DFT results

We ran revTPSS on RuCuAl2 (R3m) and found that its volume is 14 Å3/atom.
When LiAgIn2Se2S2 (C2) is calculated with AM05, the E_f is -0.7 eV/atom.
When Pd2Cu3In (P-62m) (at the lattice parameters of Au2Cu3In) is calculated with r2SCAN meta-GGA, the electron-phonon resistivity at 300 K is 10 micro-ohm cm.
When L12 Pt3In (Pm-3m) (+3.6% uniaxial strain along [001]) is calculated with DFT-LDA, the D(E) averaged from about 0.2 eV below to about 0.2 eV above EF is 0.753 states/eV per atom, the average Fermi velocity is 3.906 10⁵ m/s and the tension-positive uniaxial stress is 5.721 GPa.
When Ta6PdSb (Pm-3) is calculated with MACE-MPA-0 (machine-learned potential), the lowest Γ-point phonon frequency excluding acoustic modes (imaginary reported as negative) is 80.03 1/cm.
When BaCu2SiTe3Se (Cm) is calculated with r2SCAN meta-GGA (remark: without LO-TO splitting), the highest Γ-point phonon frequency is 393 1/cm.
When Al2Se5 (I4/m) (+2% strain along the [100] axis, no transverse cell relaxation) is calculated with r2SCAN+D4, the relative permittivity εr (electronic contribution, averaged over directions) is 8.000 and the direction-averaged n(0) is 2.828.
When orthorhombic BaSi2 ((010) in-plane biaxial strain of -0.8%) is calculated with r2SCAN meta-GGA (remark: doubtful), the total (electronic + ionic) dielectric constant is 17.
We ran DFT (PBEsol) on MgZn4SSe4 (I-4m2) and found that its lowest Γ-point phonon frequency excluding acoustic modes (imaginary reported as negative) is 46.36 1/cm.
When BeO (Pm-3n) (under 15 GPa pressure) is calculated with HSE06 hybrid DFT, the calculated electronic band gap is 7.3 eV. Measurements on BeO (wurtzite, P63mc) at ambient pressure find a band gap of 10.6 eV.
When ZnCN2 (R-3m) ((11-20) in-plane biaxial strain of -0.8%) is calculated with HSE06+BSE, the refractive index at 589 nm including excitonic effects is 2.252.
We ran DFT (PBEsol) on Cu2Al2SeS3 (Pm) and found that its E_f is -0.6 eV/atom.
We ran HSE06 hybrid DFT on fluorite-type LuH2 (Fm-3m) and found that its calculated electronic band gap is 0.0 eV. In the lab, it shows a band gap of 0 eV (cubic fluorite, metallic, no gap).
When Pb4SnS4Se (R-3m) is calculated with r2SCAN+rVV10+SOC (remark: doubtful: it includes the strain energy of another functional's geometry), the E_f is -0.6 eV/atom.
We ran DFT (PBEsol) on RbNaMgCl4 (I4mm) (remark: without LO-TO splitting) and found that its highest Γ-point phonon frequency is 306 1/cm.
When RbMgAgTe2 (I-4m2) is calculated with SCAN, the volume is 32 Å3/atom.
We ran DFT-LDA on IrGa2 (Fm-3m) and found that its volume is 16 Å3/atom. As measured, IrGa2 (Cmcm) has a volume of 15.32 Å³/atom (diffraction).
We ran vdW-DF on LaAg2Au2In (Imm2) (remark: doubtful: it includes the strain energy of another functional's geometry) and found that its E_mix (ref. LaAg4In and LaAu4In, both F-43m) is -28.11 meV per atom.
We ran r2SCAN+SOC on Ag3ScIn2Se6 (C2/m) and found that its E_f is -0.7 eV/atom.
We ran HSE06 hybrid DFT on HfRhAu2 (P4/mmm) and found that its calculated electronic band gap is 0.0 eV.
We ran LDA+SOC on NbTaAl10 (P312) and found that its volume is 16 Å3/atom.
When LiYSSe (R3m) is calculated with DFT-LDA, the E_f is -1.9 eV/atom.
When Rb2CaCl2I2 (I4/mmm) is calculated with DFT (PBEsol), the Debye temperature (elastic) is 151.8 K.
When Mn2Ge (P63/mmc) ((0001) in-plane biaxial strain of -1%) is calculated with HSE06 hybrid DFT (remark: doubtful; without LO-TO splitting), the highest Γ-point phonon frequency is 233 1/cm.
We ran r2SCAN meta-GGA on NaAlSi (P-6m2) and found that its D(E) averaged from about 0.2 eV below to about 0.2 eV above EF is 0.201 states/eV per atom and its average Fermi velocity is 4.599 10⁵ m/s.
We ran DFT (PBEsol) on Ca3S2Te (P-3m1) ((0001) in-plane biaxial strain of -1.5%) and found that its E_strain is 3.564 meV per atom and its average in-plane stress (tensile positive) is -1.540 GPa.
When Sn2Ge7Si3 (P3m1) is calculated with HISS, the volume is 24 Å3/atom.
When Zn2SiO4 (I-42m) is calculated with rigid-ion Morse (force field) (remark: without LO-TO splitting), the highest Γ-point phonon frequency is 879 1/cm.
We ran HSEsol on TiSiC2 (R3m) (at 12 GPa) and found that its calculated direct band gap is 2.224 eV.
We ran r2SCAN meta-GGA on CuO (P42/mmc) (at the lattice parameters of PdO) and found that its average nearest-neighbor distance is 2.034 Å and its average distance from the Cu site to its 4 nearest neighbors is 2.034 Å.
When Mg2LiGaS4 (I-42m) is calculated with DFT (PBEsol), the elastic stiffness coefficient c13 is 45.69 GPa, the elastic stiffness coefficient c33 is 64.94 GPa, the elastic stiffness coefficient c44 is 29.81 GPa, the Voigt-Reuss-Hill Poisson ratio ν_VRH is 0.333, the polycrystalline longitudinal elastic wave velocity vl is 5.567 km/s and the shear sound speed (polycrystalline) is 2.784 km/s.
When TaSe2 (R-3m) is calculated with r2SCAN+D3(BJ), the volume is 22 Å3/atom. Experimentally, TaSe2 (P63/mmc) has a volume of 21.58 Å³/atom (diffraction).